Within GGA-PBE, Ge2Si [No. 12] (at a pressure of 2 GPa) is found to have a lattice parameter a of 13.15 Å, a b-axis lattice constant of 3.972 Å, a c-axis length of 5.607 Å, a density of 4.346 g/cm³, a mean nearest-neighbor separation of 2.391 Å and a minimum first-shell distance around Si of 2.348 Å.

Within GGA-PBEsol, In3AlSb4 [No. 6] (under uniaxial strain of +1% in the [100] direction) is found to have a calculated bandgap energy of 0.00 eV.

SnGeO4 [No. 65] (under uniaxial strain of +1.5% in the [100] direction) was studied in CHGNet 0.3.0 (machine-learned potential), where its volume equals 11.3 Å³/atom.

ReMoO6 [No. 99] was studied in GGA-PBEsol, where its density equals 5.814 g/cm³, its lattice parameter a equals 5.330 Å and its c-axis length equals 3.801 Å.

Within PW91, ZrNbBSi [No. 160] (remark: doubtful: it includes the strain energy of another functional's geometry) is found to have a heat of formation of -0.50 eV atom⁻¹.

Within r²SCAN, Pb2LaNbO6 [No. 25] (under uniaxial strain of -3% in the [001] direction) is found to have a me* of 0.41 m_e.

HfZr2TiSe8 [No. 10] ((100) biaxial strain, ε∥ = +1%, ε⊥ = 0) was studied in GFN1-xTB (tight binding), where its electronic DOS in a window of about ±0.4 eV centered on the Fermi energy equals 0.778 states/eV per atom.

Within GGA-PBE, HfNb3Si3Ge [No. 6] (under uniaxial strain of +1% in the [010] direction) is found to have a maximum first-shell bond length around germanium of 2.874 Å and a mean ε_trans of -0.353 %.

In2GaAlO6 [R3] was studied in SevenNet-l3i5 (machine-learned potential), where its isotropic shear modulus μ (Hill approximation) equals 77.76 GPa, its Young's modulus (Voigt–Reuss–Hill average) equals 201.1 GPa, its elastic modulus C11 equals 317.3 GPa, its elastic modulus C12 equals 143.7 GPa, its elastic modulus C13 equals 86.20 GPa and its elastic modulus C33 equals 228.6 GPa.

Within GGA-PBE, a sheet of Pt2SSe3 (+4.8% biaxial strain in its plane) is found to have a strain energy Es of 50.71 meV per atom and an average in-plane stress (tensile positive) of 3.938 N/m.

Within GGA-PBE, SiC [Pm] is found to have a density of 3.146 g/cm³, a mean nearest-neighbor separation of 1.750 Å, a lattice parameter a of 4.808 Å, a b-axis lattice constant of 2.690 Å, a c-axis length of 6.925 Å and a β (conventional cell) of 109.0 °. In experiments on SiC (phase not stated), the density is 3160 kg/m³ (293 K, high purity).

Within LDA+SOC, a 2D slab of WMoS4 (biaxially strained in plane by -1.5%) is found to have a CBM depth below vacuum of 4.26 eV.

SrAgBi [No. 194] was studied in GGA-PBE, where its lattice parameter a equals 4.947 Å, its c-axis length equals 8.756 Å, its density equals 7.239 g/cm³, its mean nearest-neighbor separation equals 3.104 Å, its minimum first-shell distance around Ag equals 2.856 Å and its maximum first-shell bond length around silver equals 2.856 Å. In experiments on SrAgBi (P63/mmc), a = 4.876, c = 8.48 Å (diffraction).

Within GGA-PBE, HgCdS2 [No. 156] is found to have a compression modulus of 52 GPa.

NiFe [C2/m] (+1.6% uniaxial strain along [001]) was studied in PET-OMat-S (machine-learned potential), where its volume equals 11.3 Å³/atom. When unstrained NiFe (P4/mmm) is measured, the volume is 11.49 Å³/atom (diffraction).

AuBiF4 [No. 65] was studied in HSE, where its calculated direct band gap equals 2.141 eV.

GaAl [R-3m] (+1.5% biaxial strain in the (10-10) plane) was studied in GGA-PBE, where its density equals 4.546 g/cm³, its mean nearest-neighbor separation equals 2.892 Å, its minimum first-shell distance around Ga equals 2.892 Å and its maximum first-shell bond length around gallium equals 3.018 Å.

GaAlNSb [No. 156] (in the unit cell of GaAlNAs) was studied in LAK, where its electronic DOS in a window of about ±0.2 eV centered on the Fermi energy equals 0.283 states/eV per atom and its mean Fermi speed equals 5.241 10⁵ m/s.

MoReSSe3 [No. 156] was studied in PBE+D3(BJ), where its heat of formation equals -0.45 eV atom⁻¹.

Within RPBE, SrCu2O3 [No. 65] is found to have a volume of 14.4 Å³/atom.

Within LDA, La2Ag2Ti3O10 [I4/mmm] (at 5 GPa) is found to have a lattice parameter a of 3.771 Å, a c-axis length of 27.36 Å, a density of 6.803 g/cm³, a mean nearest-neighbor separation of 1.963 Å, a minimum first-shell distance around O of 1.727 Å and a maximum first-shell bond length around oxygen of 1.939 Å. In experiments on La2Ag2Ti3O10 (I4/mmm) at ambient pressure, a = 3.825, c = 28.884 Å (diffraction).

Within GGA-PBEsol, α-iron ((111) in-plane biaxial strain of +1.5%) is found to have an electronic DOS in a window of about ±0.2 eV centered on the Fermi energy of 0.948 states/eV per atom, a mean Fermi speed of 4.076 10⁵ m/s, a spin polarization near the Fermi level of 44.83 %, a largest local spin magnetic moment μ_spin of 2.122 Bohr magnetons and a mean in-plane normal stress in the tension-positive convention of 6.024 GPa. Experimentally, unstrained Fe (Im-3m) has an ordered moment of 2.18 μB (for Fe, net of 3d and 4s parts, neutron diffraction).

Within Stillinger-Weber (force field), CdZn3S2Se2 [No. 156] (under uniaxial strain of -1.2% in the [1-100] direction) is found to have a volume of 22.3 Å³/atom.

A sheet of Cd3ZnF8 was studied in LDA, where its CBM depth below vacuum equals 5.09 eV.

ZrTa3Si4 [Pmm2] was studied in r²SCAN+rVV10 (remark: doubtful: it includes the strain energy of another functional's geometry), where its heat of formation equals -0.30 eV atom⁻¹.

BaCa2F6 [No. 164] (P3m1 ordering, 17% unlike pairs) was studied in GGA-PBEsol, where its volume equals 15.3 Å³/atom.

zirconium silicate (ZrSiO4) [No. 3] was studied in HSE, where its calculated direct band gap equals 6.353 eV.

SnSi2 [P3m1] was studied in rev-vdW-DF2 (remark: doubtful: it includes the strain energy of another functional's geometry), where its heat of formation equals 0.17 eV atom⁻¹.

Within r²SCAN, InGaTe2 [No. 166] (remark: doubtful: it includes the strain energy of another functional's geometry) is found to have a heat of formation of -0.30 eV atom⁻¹.

MgZn4O5 [No. 12] was studied in MACE-MPA-0+D3(BJ) (machine-learned potential), where its heat of formation equals -1.78 eV atom⁻¹.

SnGeSi4O12 [No. 5] ((001) in-plane biaxial strain of -2.4%) was studied in RPBE (remark: doubtful: it includes the strain energy of another functional's geometry), where its strain energy Es equals 7.024 meV per atom.

Within GW (G0W0 from PBE), tungsten trioxide (WO3) [No. 221] ((001) in-plane biaxial strain of -0.5%) is found to have a calculated direct band gap of 2.243 eV. As measured, unstrained WO3 (P21/c) has a smallest direct gap of 3.5 eV (direct optical gap, photoelectrochemical).